According to DFT (PBEsol), orthorhombic BAlNP (Pmc2_1) has a cell volume per atom of 12 Å3/atom.
According to DFT (PBEsol), rhombohedral NaLi6Sc (R-3m) has an E_form of 0.1 eV per atom.
According to GW (G₀W₀@PBEsol), cubic rubidium chloride (Fm-3m) (cell parameters taken from KCl) has a calculated smallest valence-to-conduction band gap at the same k-point of 8.183 eV. Measurements on unstrained RbCl (NaCl type, Fm-3m) find a band gap of 8.2 eV.
According to DFT (PBEsol), cubic KTlCr2F6 (Fm-3m) has a net spin moment of 0.8 Bohr magnetons per atom.
At the PW91 level, rhombohedral CuTaO3 (R-3c) shows an E_form of -2.2 eV per atom.
According to HSEsol, orthorhombic Ti2N2O (Cmc2_1) (uniaxial ε_[100] = -4.5%, ε_⊥ = 0) has a calculated smallest valence-to-conduction band gap at the same k-point of 3.362 eV.
At the SCAN level, B2 AlRh (Pm-3m) shows a cell volume per atom of 13 Å3/atom.
At the DFT (PBEsol) level, zincblende Si0.5Ge0.5 (F-43m) shows a calculated smallest valence-to-conduction band gap at the same k-point of 1.314 eV.
According to PBE+D3(BJ), trigonal vanadium(IV) sulfide (P-3m1) (remark: doubtful) has a density of states N(E) averaged over approximately E_F ± 0.2 eV of 0.686 states/eV per atom.
According to r2SCAN+rVV10, ZnSnF6 (Pm) (-3% biaxial strain in the (100) plane) has a cell volume per atom of 12 Å3/atom. As measured, unstrained ZnSnF6 (R-3) has a volume of 13.55 Å³/atom (diffraction).
According to GW (G₀W₀@PBE), trigonal HfSiC2 (P3m1) has a calculated bandgap of 1.2 eV.
At the vdW-DF-C09 level, orthorhombic Co3Pt2Cu3Al8 (Pmm2) (remark: doubtful: it includes the strain energy of another functional's geometry) shows an E_form of -0.5 eV per atom.
At the DFT (PBEsol) level, monoclinic PbSi5Ge5C (Cm) shows an average distance from the Pb site to its 2 nearest neighbors of 2.379 angstrom.
According to LAK, AlB2-type tantalum diboride has a wavenumber of the lowest-lying optical phonon at the Brillouin zone centre (negative if imaginary) of 402.4 cm-1.
At the GFN1-xTB (tight binding) level, trigonal NbMo3S4Se4 (P3m1) (remark: doubtful: it relaxed to a cell whose proportions differ from the given one's by over 8%) shows a density of states N(E) averaged over approximately E_F ± 0.4 eV of 0.283 states/eV per atom.
At the DFT-LDA level, orthorhombic ordered Mg0.5Zn0.5Ge2O5 (Amm2) shows a cell volume per atom of 11 Å3/atom.
According to r2SCAN meta-GGA, monoclinic Hg6TeS2Se3 (Cm) (remark: doubtful: it includes the strain energy of another functional's geometry) has an E_form of -0.1 eV per atom.
According to PBE+U, monoclinic Fe2Ga2SiO8 (C2/m) has a cell volume per atom of 11 Å3/atom.
According to GFN1-xTB (tight binding), zinc-blende AlP (F-43m) has a shear modulus (VRH average) of 37.81 GPa, a modulus of elasticity (Hill average) of 95.88 GPa, an elastic stiffness coefficient c11 of 102.2 GPa, an elastic stiffness coefficient c12 of 52.27 GPa, an elastic stiffness coefficient c44 of 49.95 GPa and a ν_VRH of 0.268.
At the PET-OMat-S (machine-learned potential) level, CrMoN2 (P-3m1) (+0.75% uniaxial strain along [1-100]) shows an E_strain of 0.472 meV atom⁻¹ and a uniaxial stress (tension positive) of 2.255 GPa.
According to LDA+SOC, WRu (Imma) (remark: doubtful: it includes the strain energy of another functional's geometry) has a ΔE vs. R-3m order of -47.36 meV atom⁻¹.
At the DFT (PBE) level, trigonal ordered In0.5Ga0.5As (P3m1) (-1% isotropic strain within the (0001) plane) (remark: without LO-TO splitting) shows an ω_max(Γ) of 236 cm-1.
At the DFT (PBEsol) level, MgCdF4 (Cmmm) (+1% biaxial strain in the (001) plane) shows an E_strain of 0.820 meV atom⁻¹ and a direction-averaged in-plane stress σ_ip (positive for tension) of 1.366 GPa.
According to SevenNet-0+D3(BJ) (machine-learned potential), α-trisilicon tetranitride (-2.4% isotropic strain within the (0001) plane) has an E_strain of 17.43 meV atom⁻¹ and a direction-averaged in-plane stress σ_ip (positive for tension) of -11.23 GPa.